MgCdSSe in #156 / DFT-PBEsol (remark: doubtful) / mean electronic relative permittivity 5.492 / long-wavelength refractive index (mean over directions) 2.343
ZnSe in P42/mnm / DFT-PBEsol / mean electronic relative permittivity 6.903 / long-wavelength refractive index (mean over directions) 2.627 / birefringence (extraordinary less ordinary index) 0.007; vs measured: ZnSe (F-43m): refractive index 2.4 (infrared); ZnSe (zincblende, F-43m): electronic permittivity 6.1
SrCaZn2Cl8 in #82 / DFT-PBEsol / mean electronic relative permittivity 3.379 / long-wavelength refractive index (mean over directions) 1.838 / birefringence (extraordinary less ordinary index) -0.031
InAl3PAs3 in Pmm2, -1% uniaxial strain along [010] / DFT-PBEsol (remark: doubtful) / mean electronic relative permittivity 10.11 / long-wavelength refractive index (mean over directions) 3.180
Bi3SbGe2O10 in #1 / DFT-PBEsol / mean electronic relative permittivity 5.358 / long-wavelength refractive index (mean over directions) 2.315
LiIBr2 in #194, +1% axial strain in the [1-100] direction / DFT-PBEsol (remark: doubtful) / mean electronic relative permittivity 5.085 / long-wavelength refractive index (mean over directions) 2.255
Ag2BiGaS4 in #82 / r²SCAN+D3(BJ) / mean electronic relative permittivity 7.173 / long-wavelength refractive index (mean over directions) 2.678
LaMoN3 in Cmcm / DFT-PBEsol (remark: doubtful) / mean electronic relative permittivity 9.666 / long-wavelength refractive index (mean over directions) 3.109
GeAl2O4 in #40 / DFT-PBEsol / mean electronic relative permittivity 3.367 / long-wavelength refractive index (mean over directions) 1.835
RbSbO2 in #15 / DFT-PBEsol / mean electronic relative permittivity 3.699 / long-wavelength refractive index (mean over directions) 1.923
Na2MgSiS4 in #121 / AM05 / mean electronic relative permittivity 4.580 / long-wavelength refractive index (mean over directions) 2.140 / birefringence (extraordinary less ordinary index) 0.104
GeO2 in P21/c, on the lattice of TiO2 / DFT-PBEsol (remark: doubtful) / mean electronic relative permittivity 5.038 / long-wavelength refractive index (mean over directions) 2.245; vs measured: unstrained GeO2 (P42/mnm): electronic permittivity 4.1 (in the basal plane); unstrained GeO2 (quartz, P3121): refractive index 1.735
orthorhombic BaSi2, +0.5% axial strain in the [001] direction / DFT-PBEsol (remark: doubtful) / mean electronic relative permittivity 14.03 / long-wavelength refractive index (mean over directions) 3.745
Ga3AlBP5 in #160 / DFT-PBEsol (remark: doubtful) / mean electronic relative permittivity 10.21 / long-wavelength refractive index (mean over directions) 3.195
Ag4TiTe4 in #121, -4.5% equibiaxial strain in (110), other strain components zero / DFT-PBEsol (remark: doubtful) / mean electronic relative permittivity 12.19 / long-wavelength refractive index (mean over directions) 3.491
Na3AlAsP in C2/m / r²SCAN+D3(BJ)-ATM / mean electronic relative permittivity 6.050 / long-wavelength refractive index (mean over directions) 2.460
Al2Se5 in I4/m, +2% uniaxial strain along [100] / r²SCAN+D4 / mean electronic relative permittivity 7.969 / long-wavelength refractive index (mean over directions) 2.823
Al3BP3As in #25, +1.5% equibiaxial strain in (001) / DFT-PBEsol (remark: doubtful) / mean electronic relative permittivity 9.853 / long-wavelength refractive index (mean over directions) 3.139
RaMgPH in P3m1, +0.5% biaxial strain in the (0001) plane / AK13 / mean electronic relative permittivity 5.599 / long-wavelength refractive index (mean over directions) 2.366 / birefringence (extraordinary less ordinary index) -0.071
BaTiO3 in #38 / AM05+U / mean electronic relative permittivity 5.463 / long-wavelength refractive index (mean over directions) 2.337; vs measured: refractive index 2.395 (orthorhombic, at 589 nm, least principal value); BaTiO3 (P4mm): electronic permittivity 5.4
Mg3CdZn4Se8 in #156 / DFT-PBEsol (remark: doubtful) / mean electronic relative permittivity 6.407 / mean lattice thermal conductivity at 300 K 5.888 W/(m K) / lattice thermal conductivity across the c axis at 300 K 7.112 W/(m K) / lattice thermal conductivity along the c axis at 300 K 3.439 W/(m K) / mean lattice thermal conductivity at 300 K with a single isotope of each element 6.113 W/(m K) / long-wavelength refractive index (mean over directions) 2.531
Ga2AlIn4P7 in Imm2 / DFT-PBEsol (remark: doubtful) / mean electronic relative permittivity 10.64 / long-wavelength refractive index (mean over directions) 3.263
AuBiO2 in #12 / DFT-PBEsol / mean electronic relative permittivity 7.214 / long-wavelength refractive index (mean over directions) 2.686
Rb3CO3F in #176 / DFT-PBEsol / mean electronic relative permittivity 2.431 / long-wavelength refractive index (mean over directions) 1.559 / birefringence (extraordinary less ordinary index) -0.104
Na2AgAsTe4 in #82 / r²SCAN+D3(BJ) (remark: doubtful) / mean electronic relative permittivity 12.11 / long-wavelength refractive index (mean over directions) 3.481
KRb2Cu3AsP in #160 / DFT-PBEsol / mean electronic relative permittivity 7.243 / long-wavelength refractive index (mean over directions) 2.691
Zn2SnGeO6 in R3 / HLE16 / mean electronic relative permittivity 3.633 / long-wavelength refractive index (mean over directions) 1.906
KRbGeAs2 in Ima2 / DFT-PBEsol (remark: doubtful) / mean electronic relative permittivity 7.102 / long-wavelength refractive index (mean over directions) 2.665
Cd3ZnSe4 in #215 / DFT-PBEsol (remark: doubtful) / mean electronic relative permittivity 9.614 / long-wavelength refractive index (mean over directions) 3.101
LiNbOsPb in #216 / N12 (remark: doubtful) / mean electronic relative permittivity 27.64 / long-wavelength refractive index (mean over directions) 5.257
CaCdAsH in #186, +1% axial strain in the [11-20] direction / DFT-PBEsol (remark: doubtful) / mean electronic relative permittivity 9.694 / long-wavelength refractive index (mean over directions) 3.113
TlTeS in P1, +0.75% biaxial strain in the (001) plane / DFT-r2SCAN (remark: doubtful) / mean electronic relative permittivity 9.992 / long-wavelength refractive index (mean over directions) 3.161